DFT results

We ran HSE06+D3 on C$_{26}$H$_{10}$F$_2$N$_4$S$_2$ (space group P$\bar{1}$, no. 2) (under an applied pressure of 3 GPa) and found that its atomic volume is 9.8 Å³ per atom. When C26H10F2N4S2 (P-1) at ambient pressure is measured, the volume is 11.63 Å³/atom (298 K, diffraction).
When NaLi$_3$PtO$_4$ (space group P1, no. 1) (Cm-ordered, unlike-pair fraction 38%) is calculated with r2SCAN+rVV10, the atomic volume is 11.2 Å³ per atom.
When TiNiGe$_4$ (space group F222, no. 22) is calculated with HSE06, the atomic volume is 15.6 Å³ per atom.
We ran PET-MAD-S 1.6 (machine-learned potential) on BaOsGeO$_6$ (space group P312, no. 149) and found that its atomic volume is 14.6 Å³ per atom.
We ran r²SCAN on Sc2GaAl2N5 (space group I-4m2) and found that its atomic volume is 12.2 Å³ per atom.
We ran MACE-MPA-0 (machine-learned potential) on Hf$_2$Ir$_3$Ni$_3$ (space group Pmmm, no. 47) and found that its atomic volume is 14.5 Å³ per atom.
We ran r²SCAN on CsBrCl$_2$ (cesium dichlorobromide) (space group P6$_3$/mmc, no. 194) ((0001) biaxial strain, ε = +2%) and found that its atomic volume is 51.6 Å³ per atom.
We ran PET-OMat-S (machine-learned potential) on MnFe3Si4 (space group R3) and found that its atomic volume is 11.1 Å³ per atom.
We ran PBEsol on MnFe (space group Cmmm, no. 65) ((010) biaxial strain, ε = -2.4%) (remark: doubtful) and found that its atomic volume is 10.1 Å³ per atom.
When SrCuTeO$_6$ (space group P$\bar{3}$1m, no. 162) is calculated with PBEsol, the atomic volume is 14.0 Å³ per atom.
We ran MACE-MPA-0 (machine-learned potential) on LuF$_3$ (lutetium fluoride) (space group Pm$\bar{3}$m, no. 221) (uniaxial strain ε = -1.2% along [001]) and found that its atomic volume is 19.0 Å³ per atom.
We ran PET-OMat-S (machine-learned potential) on monoclinic scandium oxide and found that its atomic volume is 11.4 Å³ per atom. Experiment gives Sc2O3 (Ia-3) a volume of 11.89 Å³/atom (296 K, diffraction).
When wurtzite cadmium sulfide (initial structure: wurtzite) is calculated with mBEEF, the atomic volume is 25.8 Å³ per atom. Experiment gives it a volume of 25.12 Å³/atom (diffraction).
When Pb2CdNSb (space group P4/mmm) is calculated with r²SCAN, the atomic volume is 24.2 Å³ per atom.
We ran r2SCAN+D3(BJ) on Zr2N2BrI (space group Pmm2) and found that its atomic volume is 22.9 Å³ per atom.
We ran r²SCAN on ordered Mg$_{0.4}$Cd$_{0.6}$S (space group I$\bar{4}$m2, no. 119) and found that its atomic volume is 24.3 Å³ per atom.
When In4SiS4 (space group Cc) is calculated with r²SCAN, the atomic volume is 25.9 Å³ per atom.
We ran PET-OMat-S (machine-learned potential) on InSnP (space group I4mm, no. 107) and found that its atomic volume is 24.3 Å³ per atom.
When Pb$_2$SnZnS$_4$ (space group Pm, no. 6) is calculated with PBEsol, the atomic volume is 26.9 Å³ per atom.
When MnCo (space group R$\bar{3}$m, no. 166) is calculated with PBEsol (remark: not the ground state; doubtful), the atomic volume is 10.1 Å³ per atom.
We ran r2SCAN+rVV10 on Ti$_2$BiAs (space group R$\bar{3}$m, no. 166) and found that its atomic volume is 20.1 Å³ per atom.
We ran r²SCAN on MgPbSe$_2$ (space group I$\bar{4}$2d, no. 122) and found that its atomic volume is 32.3 Å³ per atom.
When Cd3SnS3Te (space group Amm2) is calculated with r²SCAN, the atomic volume is 23.9 Å³ per atom.
When Pb (space group Im-3m) (+0.5% uniaxial strain along [001]) is calculated with PBEsol, the atomic volume is 29.7 Å³ per atom. In the lab, unstrained Pb (Fm-3m) shows a volume of 30.32 Å³/atom (diffraction).